Calculated properties

tetragonal LiCa₂SbO in P4/mmm by DD-r2SCANH with spin-orbit coupling -> calculated bandgap 1.12 eV
rhombohedral Bi₄CuSnIr₇Te₃Se₈(0001) in R3 by r²SCAN (remark: may be polar) -> surface energy γ 1.03 J/m²
rhombohedral Ba₃(AsO₄)₂ (barium orthoarsenate) in R3̄m, temperature: 900, bands: hse06, carriers: electrons, doping: 19 by AMSET without the carriers' screening of phonons (r2SCAN's bands fitted to HSE06's, with spin-orbit coupling) -> AMSET thermopower at n = 10¹⁹ cm⁻³ and T = 900 K -325 μV K⁻¹, n-type PF_max at 900 K calculated with AMSET 1.3 μW/(cm K²), maximum n-type power factor along the best axis at 900 K (AMSET) 1.4 μW/(cm K²), thermoelectric power factor (PF) anisotropy ratio, best/worst axis, with electron doping optimised for the best axis (AMSET, T = 900 K) 1.1, maximum n-type thermoelectric figure of merit at 900 K for an assumed κL 0.11
pyrite-type CdSe₂(210) by r2SCAN+rVV10 -> surface energy γ 0.51 J/m²
triclinic Mn₄Sb₂S₇ in P1̄ by r2SCAN+rVV10 -> lowest optical phonon frequency -12 1/cm
tetragonal Cu₂ZrO₄ in I4₁/a by r2SCAN+U -> calculated minimum direct band gap 1.73 eV
B2 WMo in Pm-3m by r²SCAN -> calculated bandgap 0.00 eV
rhombohedral ZnAl₄As₄Se in R3m, temperature: 300 by Boltzmann equation in PET-MAD, on a structure that the potential relaxed and DFT didn't -> wave-like tunneling fraction of κL at 300 K from the Boltzmann transport equation with a machine learning potential 0.69 %, 4ph share of the total scattering rate of heat-carrying phonons at 300 K (phonon BTE with an ML potential) 12.0 %, mean free path above which phonons carry half of the heat at 300 K (Boltzmann transport, machine-learned potential) 127.5 nm, lattice thermal conductivity κa at 300 K (Boltzmann transport, ML potential) 27.20 W m-1 K-1, MLIP-BTE κl ∥ b at 300 K 27.20 W m-1 K-1, κph ∥ c (300 K, BTE, ML potential) 16.74 W m-1 K-1
Ni2MnF6 in P42/mnm by r2SCAN+U -> mass density 4.49 g/cm^3
hexagonal Mg₂PdCu₃ in P6₃/mmc by r²SCAN -> atomic volume 14.7 Å3/atom
orthorhombic CuCdAl₃Sb₂Te₃ in Imm2 by r2SCAN+rVV10 -> atomic volume 29.4 Å3/atom
tetragonal ScHf₄MoTc₂O(310) in P4/mmm by r²SCAN -> workfunction 3.42 eV
monoclinic BaSe₂ (barium diselenide) in C2/c by r2SCAN+rVV10 -> atomic volume 33.0 Å3/atom [experimental value: volume = 33.10 Å³/atom (diffraction)]
HfW2O8 in C2/m by HSE -> calculated bandgap 2.75 eV
rhombohedral LiCu₂Bi₇Sb₂ in R3m by r2SCAN+rVV10 -> formation energy -0.01 eV/atom
BaAu2Ge2 in I4/mmm, (101) surface by r²SCAN -> workfunction 2.85 eV
trigonal Zr₃TiNbBeB₉ in P3m1 by r²SCAN -> mass density 5.83 g/cm^3, formation energy with respect to competing phases 43 meV/atom, cohesive energy 6.81 eV/atom, DOS at EF 0.11 per eV per atom
hexagonal SnTe (tin monotelluride) in P6₃mc by HSE -> calculated minimum direct band gap 0.69 eV [experimental value: SnTe (rock salt, Fm-3m): band gap = 0.18 eV]
hexagonal Co₃Sn₂Ge(0001) in P6/mmm by r²SCAN -> surface energy γ 1.05 J/m²
monoclinic Be₆Al₆C₃Se₅S₄ in P2 by r²SCAN -> formation energy -0.83 eV/atom
tetragonal CaCu₂Si₂ in I4/mmm by r²SCAN -> net magnetization 0.00 μ_B/atom
rhombohedral InAlSb₂ in R3m, temperature: 300 by Boltzmann equation in r2SCAN+rVV10 -> average lattice thermal conductivity at 300 K from the Boltzmann transport equation with r2SCAN 16.37 W m-1 K-1, κ_lat along the lowest-conductivity axis (T = 300 K, BTE, r²SCAN) 13.26 W m-1 K-1, ratio of maximum to minimum directional lattice thermal conductivity at 300 K from the Boltzmann transport equation with the r2SCAN functional 1.35, r2SCAN Boltzmann-equation mean phonon linewidth relative to frequency at 300 K 0.52 %, fraction of the phonon thermal conductivity carried by interband tunneling at 300 K (r2SCAN BTE) 0.21 %
rhombohedral TbFe₆Ge₄(011̄2) in R3̄m by r²SCAN -> surface energy γ 1.26 J/m²
monoclinic LaNdRhIrO₆(310) in Cm by r²SCAN (remark: may be polar) -> surface energy γ 1.29 J/m²